First-principles data

Formula & Space group & Case & experiment & Functional & net magnetic moment μ [μ_B/atom] \\
\hline
FeCo3Ni4B4 & Amm2 & - & - & vdW-DF-cx & 0.4 \\
Fe$_2$SeTe(11$\bar{2}$0) surface & P$\bar{6}$m2, hexagonal & 6.0 Å thin film & - & DFT-PBE & 1.1 \\
alpha-Fe & - & - & saturation moment per atom 2.2 μB (bcc) & RPBE & 2.2 \\
beta-BFe(001) surface & Pnma, orthorhombic & 6.0 Å thin film & - & DFT-PBE & 0.9 \\
FePt$_4$Y & P$\bar{6}$m2, hexagonal & - & - & DFT (LDA) & 0.4 \\
Cu$_2$MnSn(001) surface & Cmcm, orthorhombic & 8.6 Å thin film & - & WC & 0.9 \\
NbO$_6$RuSr$_2$ & I4/m, tetragonal & - & - & DFT-PBEsol & 0.1 \\
β-H$_2$NiO$_2$ & - & isolated sheet, 1-layer slab & - & DFT (LDA) & 0.4 \\
CrTaO4 & Cmmm & (100) surface, 9.7 Å film & - & DFT-PBEsol & 0.5 \\
monoclinic Cr$_3$Se$_4$ & - & - & - & DFT-PBEsol & 1.4 \\
AlMn$_2$Ta & Fm$\bar{3}$m, cubic & - & - & DFT (LDA) & 0.5 \\
Al$_2$CoRu(110) surface & P4/mmm, tetragonal & 4.1 Å thin film & - & DFT (LDA) & 0.2 \\